NaCl-type ScS, +0.75% strain applied along the [110] axis; r2SCAN meta-GGA; density of states within about 0.2 eV of the Fermi energy: 0.517 states/eV per atom; mean carrier speed at the Fermi energy: 7.444 10⁵ m/s; strain-induced change in total energy: 0.409 meV atom⁻¹; σ_uniaxial (tensile > 0): 0.963 GPa
wurtzite BP; mBJ; calculated minimum direct band gap: 3.587 eV; vs observed: BP (F-43m): smallest direct gap 4.25 eV (film, photo- and electroreflectance)
AlPt5P [P4/mmm], cell parameters taken from Pt5InP; r2SCAN meta-GGA; density of states within about 0.2 eV of the Fermi energy: 0.162 states/eV per atom
MgHgS2 [P-4m2]; PBE+D3 (remark: without LO-TO splitting); ω_max(Γ): 371 cm-1
alpha-Sn, -1% (001) biaxial strain; GGA-PBEsol; aggregate compressional wave velocity VP: 3.602 km/s; transverse acoustic velocity vT in polycrystalline form: 1.971 km/s; elastic-constant Debye temperature TD: 201.2 K; vs observed: unstrained Sn (I41/amd): transverse speed of sound 1.67 km/s (polycrystal, 295 K); unstrained Sn (gray, Fd-3m): Debye temperature 210 K; unstrained Sn (phase not stated): longitudinal speed of sound 3.32 km/s (plate (bulk) velocity)
Mg2SrSb2 [P-3m1]; DFT-LDA; average electron effective mass: 0.29 m0
w-BN [P6_3mc]; HSE06 hybrid DFT; calculated minimum direct band gap: 9.966 eV; vs observed: BN (hexagonal layered, P63/mmc): smallest direct gap 6.36 eV (film, 300 K, photocurrent excitation spectroscopy)
Al2CuIr [P4/mmm]; PET-OMat-S (machine-learned potential); V/N: 14 A^3/atom
MoVTaP3 [P3m1]; PET-OMat-S (machine-learned potential); min. optical phonon freq. at Γ (imag. as negative): 138.3 cm-1
TaSiAs [P4/nmm]; PET-OMAD-S (machine-learned potential); B0: 162 GPa
AuCsBr3 [I4/mmm], cell parameters taken from CsAuI3; revPBE+D3(BJ); calculated energy band gap: 1.1 eV; vs observed: unstrained AuCsBr3 (distorted perovskite, I4/mmm): optical gap 1.6 eV (optical reflectivity)
cooperite (PtS), -3% equibiaxial strain in (001), other strain components zero; GGA-PBEsol; strain-induced change in total energy: 32.22 meV atom⁻¹; direction-averaged in-plane stress σip (positive for tension): -9.509 GPa
NiRu2Ga3 [P-3m1]; DFT-LDA (remark: doubtful: it includes the strain energy of another functional's geometry); E_form: -0.4 eV atom⁻¹
AlInN2 [R-3m], +1% (0001) biaxial strain; GGA-PBEsol; a: 3.106 Å; length of lattice vector c: 15.22 Å; ρ_calc: 6.652 g/cc; average distance from each atom to its closest neighbor: 2.152 Å; shortest Al–X distance (X in the first shell): 2.103 Å; maximum first-shell Al–neighbour separation r_max: 2.103 Å
ZrHfCN [P3m1]; SevenNet-l3i5 (machine-learned potential); B0: 237 GPa
W2Ti [P-3m1]; r2SCAN meta-GGA; ρ0λ within the basal plane: 7.049 10⁻¹⁶ Ω m²; bulk resistivity × MFP, c direction: 7.675 10⁻¹⁶ Ω m²